Simulation summary

r2SCAN run on rhombohedral F6FrOs in R-3 finished: volume = 18.7 Å³/atom
r²SCAN+D3(BJ)-ATM run on RhCu8 in I4/mmm finished: volume = 11.6 Å³/atom
r2SCAN run on orthorhombic InPd3Sn2 in Cmcm finished: volume = 20.1 Å³/atom
HSE06 run on monoclinic ordered Hf1.5Zr1.5Fe4In in Cm finished: volume = 15.2 Å³/atom
PBEsol run on triclinic Co3NiPt4 in P1 finished: volume = 12.9 Å³/atom
LDA run on SrAsP2 in Cm finished: volume = 21.7 Å³/atom
HSE06 run on CsKZn2As2 in P-3m1 finished: volume = 29.0 Å³/atom
r2SCAN run on rhombohedral BaTiO3 in R3m finished: volume = 13.0 Å³/atom [expt.: volume 12.84 Å³/atom (diffraction)]
r2SCAN run on Zr4Cu3AuIn4 in P-43m finished: volume = 20.6 Å³/atom
r2SCAN run on L12 CrNi3 finished: volume = 11.0 Å³/atom
r²SCAN-L run on hexagonal Al3PtSn2Sr3 in P-62m finished: volume = 25.3 Å³/atom
PET-OMat-S (machine-learned potential) run on orthorhombic GaHf3MnSb2Zr2 in Amm2 finished: volume = 21.3 Å³/atom
optPBE-vdW run on tetragonal N2TiV in P4/mmm finished: volume = 9.2 Å³/atom
rVV10 run on monoclinic ordered NbMoS1.5Se2.5 in Cm finished: volume = 20.9 Å³/atom
PET-OMAD-S (machine-learned potential) run on cubic IrTi3 in Fm-3m finished: volume = 15.0 Å³/atom [expt.: IrTi3 (Pm-3n): volume 15.71 Å³/atom (diffraction)]
SG4 run on monoclinic Be4C3N8Si in C2 finished: volume = 6.6 Å³/atom